According to PET-OMAD-S (machine-learned potential), Al₃P₂As [P3m1, No. 156] has a modulus of rigidity (Hill average) of 40.45 GPa, a Young's modulus E in the Hill approximation of 103.4 GPa, an elastic stiffness constant C11 of 140.6 GPa, an elastic stiffness constant C12 of 51.65 GPa, an elastic stiffness constant C13 of 41.97 GPa and an elastic stiffness constant C33 of 148.6 GPa. According to PBE, CuPt-ordered GaAlAs2 [R3m] has a modulus of rigidity (Hill average) of 40.14 GPa, a Young's modulus E in the Hill approximation of 99.63 GPa, a Poisson's ratio (Voigt–Reuss–Hill average) of 0.241, a calculated Vickers hardness (empirical relation) of 6.062 GPa and a longitudinal wave velocity of the polycrystalline aggregate of 5.215 km s⁻¹. At the PET-OMAD-S (machine-learned potential) level, SnGe₁₀Si [Pm, No. 6] shows a modulus of rigidity (Hill average) of 35.51 GPa, a Young's modulus E in the Hill approximation of 89.36 GPa, a Poisson's ratio (Voigt–Reuss–Hill average) of 0.258, a calculated Vickers hardness (empirical relation) of 5.362 GPa, a longitudinal wave velocity of the polycrystalline aggregate of 4.597 km s⁻¹ and a transverse sound velocity v_t of the polycrystalline aggregate of 2.624 km s⁻¹. According to MACE-MPA-0 (machine-learned potential), Fe2PtNi [P2/m] has a modulus of rigidity (Hill average) of 70.98 GPa, a Young's modulus E in the Hill approximation of 190.5 GPa, a Poisson's ratio (Voigt–Reuss–Hill average) of 0.342, a longitudinal wave velocity of the polycrystalline aggregate of 5.006 km s⁻¹, a transverse sound velocity v_t of the polycrystalline aggregate of 2.455 km s⁻¹ and a Debye temperature Θ_D from the average sound velocity of 350.2 K. At the PET-OMat-S (machine-learned potential) level, LiCrSSe [Cm, No. 8] shows a modulus of rigidity (Hill average) of 30.86 GPa, a Young's modulus E in the Hill approximation of 77.56 GPa, a maximum phonon frequency at Γ (simulation cell) of 332.1 1/cm, a Poisson's ratio (Voigt–Reuss–Hill average) of 0.257, a longitudinal wave velocity of the polycrystalline aggregate of 4.792 km s⁻¹ and a transverse sound velocity v_t of the polycrystalline aggregate of 2.741 km s⁻¹. At the MACE-MPA-0 (machine-learned potential) level, SrFe₂HfO₆ [R3, No. 146] shows a modulus of rigidity (Hill average) of 56.09 GPa, a Young's modulus E in the Hill approximation of 148.2 GPa, an elastic stiffness constant C11 of 252.0 GPa, an elastic stiffness constant C12 of 120.9 GPa, an elastic stiffness constant C13 of 84.86 GPa and an elastic stiffness constant C33 of 183.6 GPa. At the GFN1-xTB (tight binding) level, 2H-AlP shows a modulus of rigidity (Hill average) of 36.84 GPa, a Young's modulus E in the Hill approximation of 93.62 GPa, an elastic stiffness constant C11 of 122.1 GPa, an elastic stiffness constant C12 of 47.78 GPa, an elastic stiffness constant C13 of 33.20 GPa and an elastic stiffness constant C33 of 139.7 GPa. Measurements on Pd (Fm-3m) find a shear modulus of 43 GPa (polycrystal) and a Young's modulus of 117 GPa (cold worked). At the PET-MAD-S 1.6 (machine-learned potential) level, hcp Pd [P6₃/mmc, No. 194] shows a modulus of rigidity (Hill average) of 38.33 GPa, a Young's modulus E in the Hill approximation of 106.9 GPa, an elastic stiffness constant C11 of 225.7 GPa, an elastic stiffness constant C12 of 163.2 GPa, an elastic stiffness constant C13 of 122.8 GPa and an elastic stiffness constant C33 of 253.0 GPa. Experimentally, GaAs (F-43m) has a shear modulus of 46.6 GPa, a Young's modulus of 120.4 GPa (zincblende, isotropic polycrystal average), a C11 of 122.1 GPa (298 K), a C12 of 53.8 GPa (zincblende, 300 K, recommended value) and a C44 of 59.4 GPa (zincblende, single crystal, pure). At the revPBE+D3(BJ) level, zinc-blende GaAs [F-43m] shows a modulus of rigidity (Hill average) of 42.73 GPa, a Young's modulus E in the Hill approximation of 106.7 GPa, an elastic stiffness constant C11 of 109.1 GPa, an elastic stiffness constant C12 of 51.31 GPa and an elastic stiffness constant C44 of 55.57 GPa. According to PET-OMat-S (machine-learned potential), RuMoGeSi₃ [P4mm, No. 99] has a modulus of rigidity (Hill average) of 58.35 GPa, a Young's modulus E in the Hill approximation of 157.2 GPa, an elastic stiffness constant C11 of 200.2 GPa, an elastic stiffness constant C12 of 186.3 GPa, an elastic stiffness constant C13 of 105.4 GPa and an elastic stiffness constant C33 of 352.7 GPa. At the PBE level, rock-salt InN [Fm-3m] (at 3 GPa) shows a modulus of rigidity (Hill average) of 100.9 GPa, a Young's modulus E in the Hill approximation of 253.5 GPa and an enthalpy difference with respect to wurtzite of 161.1 meV atom⁻¹. Measurements on Ge (Fd-3m) find a shear modulus of 54.5 GPa (isotropic aggregate from single-crystal elastic data) and a Young's modulus of 128 GPa. At the GFN1-xTB (tight binding) level, 2H-Ge shows a modulus of rigidity (Hill average) of 31.62 GPa, a Young's modulus E in the Hill approximation of 82.42 GPa, an elastic stiffness constant C11 of 116.0 GPa, an elastic stiffness constant C12 of 53.89 GPa, an elastic stiffness constant C13 of 40.05 GPa and an elastic stiffness constant C33 of 128.8 GPa. According to PBE+D3(BJ), Hg₃S₂Se [I-4m2, No. 119] (remark: doubtful) has a modulus of rigidity (Hill average) of 11.92 GPa, a Young's modulus E in the Hill approximation of 33.28 GPa, an elastic stiffness constant C11 of 76.37 GPa, an elastic stiffness constant C12 of 35.49 GPa, an elastic stiffness constant C13 of 49.17 GPa and an elastic stiffness constant C33 of 61.47 GPa. According to PET-OMat-S (machine-learned potential), Pd₂AuAg [C2/m, No. 12] has a modulus of rigidity (Hill average) of 41.42 GPa, a Young's modulus E in the Hill approximation of 112.8 GPa, a Poisson's ratio (Voigt–Reuss–Hill average) of 0.362, a longitudinal wave velocity of the polycrystalline aggregate of 3.835 km s⁻¹, a transverse sound velocity v_t of the polycrystalline aggregate of 1.783 km s⁻¹ and a Debye temperature Θ_D from the average sound velocity of 234.8 K. Experimentally, BaO (Fm-3m) has a shear modulus of 36 GPa (298 K), a C11 of 125.7 GPa (single crystal, 293 K, ultrasonic), a C12 of 48.1 GPa (single crystal, 293 K, ultrasonic) and a C44 of 34.4 GPa (cubic, single crystal, 298 K). At the PBEsol level, rock-salt BaO shows a modulus of rigidity (Hill average) of 38.47 GPa, a Young's modulus E in the Hill approximation of 99.19 GPa, an elastic stiffness constant C11 of 138.3 GPa, an elastic stiffness constant C12 of 48.46 GPa and an elastic stiffness constant C44 of 34.68 GPa. According to PET-OMat-S (machine-learned potential), cubic RbGeBr₃ has a modulus of rigidity (Hill average) of 10.86 GPa, a Young's modulus E in the Hill approximation of 28.18 GPa, an elastic stiffness constant C11 of 48.89 GPa, an elastic stiffness constant C12 of 10.42 GPa, an elastic stiffness constant C44 of 7.26 GPa and a Poisson's ratio (Voigt–Reuss–Hill average) of 0.298. According to PBE, ordered ZnS₀.₅Se₀.₅ [P3m1, No. 156] has a modulus of rigidity (Hill average) of 28.99 GPa, a Young's modulus E in the Hill approximation of 75.34 GPa, an elastic stiffness constant C11 of 103.2 GPa, an elastic stiffness constant C12 of 46.37 GPa and an elastic stiffness constant C13 of 35.42 GPa. At the PET-MAD-S 1.6 (machine-learned potential) level, ordered Cd₀.₅Zn₀.₅Te [P-4m2, No. 115] shows a modulus of rigidity (Hill average) of 18.53 GPa, a Young's modulus E in the Hill approximation of 48.51 GPa, an elastic stiffness constant C11 of 70.26 GPa, an elastic stiffness constant C12 of 20.41 GPa, an elastic stiffness constant C13 of 34.83 GPa and an elastic stiffness constant C33 of 60.63 GPa. At the MACE-MPA-0 (machine-learned potential) level, Ga₂Al₂PN₃ [Pmm2, No. 25] shows a modulus of rigidity (Hill average) of 69.53 GPa, a Young's modulus E in the Hill approximation of 177.3 GPa, a maximum phonon frequency at Γ (simulation cell) of 609.6 1/cm and a total-energy difference E − E(ordered Fmm2) of -23.15 meV atom⁻¹. When LiF (Fm-3m) is measured, the shear modulus is 49.1 GPa (298 K, ultrasonic pulse superposition), the Young's modulus is 118.64 GPa (NaCl structure, polycrystal, 298 K, Voigt-Reuss-Hill average of single-crystal constants, from single-crystal elastic constants), the C11 is 114.4 GPa (single crystal, 293 K, ultrasonic), the C12 is 44.3 GPa, the C44 is 65 GPa (rocksalt, low-temperature limit) and the Poisson's ratio is 0.214. At the MACE-MPA-0+D3(BJ) (machine-learned potential) level, LiF [Fm-3m] shows a modulus of rigidity (Hill average) of 56.58 GPa, a Young's modulus E in the Hill approximation of 134.8 GPa, an elastic stiffness constant C11 of 136.5 GPa, an elastic stiffness constant C12 of 41.06 GPa, an elastic stiffness constant C44 of 63.41 GPa and a Poisson's ratio (Voigt–Reuss–Hill average) of 0.192. In the lab, WSi2 (I4/mmm) shows a shear modulus of 204 GPa and a Young's modulus of 468 GPa. At the PBE level, alpha-WSi₂ shows a modulus of rigidity (Hill average) of 189.3 GPa, a Young's modulus E in the Hill approximation of 440.9 GPa and an energy relative to the P6222 phase of -67.85 meV atom⁻¹. Experimentally, GeO2 (amorphous, vitreous) has a shear modulus of 18.1 GPa (298 K) and a Young's modulus of 45 GPa (77 K). At the LDA level, GeO2 [P41212] shows a modulus of rigidity (Hill average) of 22.92 GPa, a Young's modulus E in the Hill approximation of 49.41 GPa, an elastic stiffness constant C11 of 41.92 GPa, an elastic stiffness constant C12 of 1.83 GPa, an elastic stiffness constant C13 of 11.29 GPa and an elastic stiffness constant C33 of 44.52 GPa. According to PET-OMat-S (machine-learned potential), AuZn [Pm-3m, No. 221] (using the CuZn cell parameters) has a modulus of rigidity (Hill average) of 68.26 GPa, a Young's modulus E in the Hill approximation of 191.8 GPa, an elastic stiffness constant C11 of 367.8 GPa, an elastic stiffness constant C12 of 321.8 GPa, an elastic stiffness constant C44 of 135.8 GPa and a Poisson's ratio (Voigt–Reuss–Hill average) of 0.405. At the SevenNet-l3i5 (machine-learned potential) level, AlV3O6 [Pm] (remark: doubtful: it relaxed to a cell whose proportions differ from the given one's by over 8%) shows a modulus of rigidity (Hill average) of 50.53 GPa, a Young's modulus E in the Hill approximation of 137.1 GPa, a Poisson's ratio (Voigt–Reuss–Hill average) of 0.357, a longitudinal wave velocity of the polycrystalline aggregate of 7.349 km s⁻¹, a transverse sound velocity v_t of the polycrystalline aggregate of 3.466 km s⁻¹ and a Debye temperature Θ_D from the average sound velocity of 524.0 K.